Calculated properties

Formula & Space group & System & Method & Result & expt. \\
\hline
Ge2 Zn3 & P4/mbm & - & DFT (PBE) & unit-cell edge length a 6.750 Å; unit-cell parameter c 4.004 Å; ρ$_{calc}$ 6.214 g/cm³; average nearest-neighbour interatomic distance 2.650 Å; d$_{min}$(Zn–first shell) 2.620 Å; distance from zinc to the furthest atom in its first coordination sphere 2.905 Å & - \\
Co6 In1 N2 Sc1 & P4/mmm & - & DFT (PBEsol) & unit-cell edge length a 3.784 Å; unit-cell parameter c 7.583 Å; ρ$_{calc}$ 8.278 g/cm³; average nearest-neighbour interatomic distance 2.047 Å & - \\
HfVSi4 & Amm2 & - & DFT (PBE) & unit-cell edge length a 3.611 Å; unit-cell edge length b 3.574 Å; unit-cell parameter c 13.83 Å; ρ$_{calc}$ 6.358 g/cm³; average nearest-neighbour interatomic distance 2.525 Å; d$_{min}$(Si–first shell) 2.405 Å & - \\
Ge2 Sb2 Se1 Te4 & Cm & -3% biaxial strain in the (010) plane & DFT (PBEsol) & unit-cell edge length a 12.86 Å; unit-cell edge length b 5.969 Å; unit-cell parameter c 9.056 Å; ρ$_{calc}$ 6.561 g/cm³; average nearest-neighbour interatomic distance 2.800 Å; d$_{min}$(Sb–first shell) 2.701 Å & - \\
Co1 Fe2 Mn1 Ni8 & C2/m & - & DFT (PBE) & unit-cell edge length a 8.720 Å; unit-cell edge length b 5.002 Å; unit-cell parameter c 6.151 Å; ρ$_{calc}$ 8.605 g/cm³; average nearest-neighbour interatomic distance 2.489 Å; β angle of the conventional unit cell 90.63 ° & - \\
Nb1 S3 Te1 W1 & P3m1 & +0.8% biaxial strain in the (0001) plane & PBE+D3(BJ) & unit-cell edge length a 3.338 Å; unit-cell parameter c 12.23 Å; ρ$_{calc}$ 7.043 g/cm³; average nearest-neighbour interatomic distance 2.495 Å; d$_{min}$(Te–first shell) 2.725 Å; distance from tellurium to the furthest atom in its first coordination sphere 2.725 Å & - \\
Mo1 N1 Ti1 & I$\bar{4}$m2 & +0.8% biaxial strain in the (001) plane & r2SCAN meta-GGA & unit-cell edge length a 4.280 Å; unit-cell parameter c 7.875 Å; ρ$_{calc}$ 7.268 g/cm³; average nearest-neighbour interatomic distance 2.082 Å; d$_{min}$(Mo–first shell) 2.084 Å; distance from molybdenum to the furthest atom in its first coordination sphere 2.143 Å & - \\
Fe2PtNi & P2/m & - & DFT (PBE) & unit-cell edge length a 4.471 Å; unit-cell edge length b 2.662 Å; unit-cell parameter c 4.526 Å; ρ$_{calc}$ 11.88 g/cm³; average nearest-neighbour interatomic distance 2.602 Å; β angle of the conventional unit cell 108.5 ° & - \\
ordered Ga$_{0.125}$Al$_{0.875}$P & R3m & - & DFT (PBEsol) & unit-cell edge length a 3.866 Å; unit-cell parameter c 75.74 Å; ρ$_{calc}$ 2.573 g/cm³; average nearest-neighbour interatomic distance 2.366 Å; d$_{min}$(Al–first shell) 2.365 Å; distance from aluminum to the furthest atom in its first coordination sphere 2.370 Å & - \\
Ge1 N2 O1 Si1 & Cc & - & DFT (PBE) & unit-cell edge length a 9.210 Å; unit-cell edge length b 5.687 Å; unit-cell parameter c 5.030 Å; ρ$_{calc}$ 3.649 g/cm³; average nearest-neighbour interatomic distance 1.707 Å; β angle of the conventional unit cell 90.71 ° & - \\
C1 Ge3 Si4 & Pm & - & DFT (PBE) & unit-cell edge length a 6.501 Å; unit-cell edge length b 3.767 Å; unit-cell parameter c 12.36 Å; ρ$_{calc}$ 3.755 g/cm³; average nearest-neighbour interatomic distance 2.209 Å; β angle of the conventional unit cell 90.45 ° & - \\
NbBr4 & C2/m & +3% biaxial strain in the (100) plane & r2SCAN+D3(BJ) & unit-cell edge length a 12.37 Å; unit-cell edge length b 7.377 Å; unit-cell parameter c 8.930 Å; ρ$_{calc}$ 4.621 g/cm³; average nearest-neighbour interatomic distance 2.538 Å; d$_{min}$(Br–first shell) 2.464 Å & NbBr4 (C2/m): b = 7.182 Å (298 K, powder X-ray diffraction, on the paper's own axes); unstrained NbBr4 (phase not stated): density 4.72 g/cm³ \\
C6 Ta5 Zr1 & P$\bar{3}$m1 & +1% uniaxial strain along [11-20] & r2SCAN meta-GGA & unit-cell edge length a 3.184 Å; unit-cell parameter c 15.56 Å; ρ$_{calc}$ 12.91 g/cm³; average nearest-neighbour interatomic distance 2.235 Å; d$_{min}$(C–first shell) 2.219 Å; distance from carbon to the furthest atom in its first coordination sphere 2.327 Å & - \\
Co1 Fe2 Pd1 & P2/m & - & DFT (PBE) & unit-cell edge length a 4.517 Å; unit-cell edge length b 2.626 Å; unit-cell parameter c 4.544 Å; ρ$_{calc}$ 9.061 g/cm³; average nearest-neighbour interatomic distance 2.612 Å; β angle of the conventional unit cell 109.6 ° & - \\
lithium boron nitride & I4$_1$/amd & - & DFT (PBEsol) & unit-cell edge length a 6.568 Å; unit-cell parameter c 10.19 Å; ρ$_{calc}$ 1.802 g/cm³; average nearest-neighbour interatomic distance 1.690 Å & a = 6.6, c = 10.35 Å (powder XRD); Li3BN2 (α, tetragonal, P42212): density 1.747 g/cm³ (calculated from X-ray cell) \\
Fe1 Pt3 & Cmmm & +4.5% biaxial strain in the (001) plane & DFT (PBEsol) & unit-cell edge length a 5.677 Å; unit-cell edge length b 8.053 Å; unit-cell parameter c 2.665 Å; ρ$_{calc}$ 17.48 g/cm³; average nearest-neighbour interatomic distance 2.665 Å; d$_{min}$(Fe–first shell) 2.665 Å & unstrained Fe1 Pt3 (isoferroplatinum, Pm-3m): density 18.42 g/cm³ (calculated from X-ray cell) \\
K3W4N12 & Im-3m & at 8 GPa & DFT (PBEsol) & unit-cell edge length a 7.868 Å; ρ$_{calc}$ 6.960 g/cm³; average nearest-neighbour interatomic distance 2.096 Å; mean N-site bond distance (CN = 2) 1.967 Å & - \\
NbWO4 & Cmmm & -1.5% uniaxial strain along [100] & DFT (PBEsol) & unit-cell edge length a 6.878 Å; unit-cell edge length b 7.035 Å; unit-cell parameter c 2.786 Å; ρ$_{calc}$ 8.397 g/cm³; average nearest-neighbour interatomic distance 1.983 Å; d$_{min}$(W–first shell) 1.938 Å & - \\
BST50 & Cm & +1% biaxial strain in the (001) plane & DFT (PBEsol) & unit-cell edge length a 5.634 Å; unit-cell edge length b 5.625 Å; unit-cell parameter c 7.797 Å; ρ$_{calc}$ 5.600 g/cm³; average nearest-neighbour interatomic distance 2.050 Å; d$_{min}$(Sr–first shell) 2.644 Å & - \\
ordered NiGe$_{0.5}$Si$_{0.5}$ & Pmc2$_1$ & - & DFT (PBEsol) & unit-cell edge length a 3.428 Å; unit-cell edge length b 5.630 Å; unit-cell parameter c 5.183 Å; ρ$_{calc}$ 7.241 g/cm³; average nearest-neighbour interatomic distance 2.293 Å & - \\
ordered Ta$_{0.5}$Nb$_{0.5}$C & R$\bar{3}$m & at 6 GPa & DFT (PBEsol) & unit-cell edge length a 3.125 Å; unit-cell parameter c 15.31 Å; ρ$_{calc}$ 11.46 g/cm³; average nearest-neighbour interatomic distance 2.205 Å; d$_{min}$(Ta–first shell) 2.199 Å; distance from tantalum to the furthest atom in its first coordination sphere 2.199 Å & - \\
Bi2 Sn1 Te4 & I$\bar{4}$m2 & - & DFT (PBE) & unit-cell edge length a 6.322 Å; unit-cell parameter c 12.57 Å; ρ$_{calc}$ 6.918 g/cm³; average nearest-neighbour interatomic distance 3.145 Å; d$_{min}$(Bi–first shell) 3.140 Å; distance from bismuth to the furthest atom in its first coordination sphere 3.161 Å & Bi2 Sn1 Te4 (trigonal, R-3m): density 7.49 g/cm³ (calculated from lattice parameters) \\
Fe1 Mn1 Ni1 Pt1 & Pmmm & -2.4% biaxial strain in the (001) plane & DFT (PBEsol) & unit-cell edge length a 3.551 Å; unit-cell edge length b 3.573 Å; unit-cell parameter c 3.767 Å; ρ$_{calc}$ 12.67 g/cm³; average nearest-neighbour interatomic distance 2.519 Å; d$_{min}$(Pt–first shell) 2.519 Å & - \\
ordered Mg$_{0.75}$Zn$_{0.25}$O & Pm$\bar{3}$m & +1.2% uniaxial strain along [111] & DFT (PBEsol) & unit-cell edge length a 4.239 Å; ρ$_{calc}$ 4.412 g/cm³; average nearest-neighbour interatomic distance 2.119 Å; d$_{min}$(O–first shell) 2.119 Å; distance from oxygen to the furthest atom in its first coordination sphere 2.119 Å; avg. transverse strain ε$_T$ -0.226 % & - \\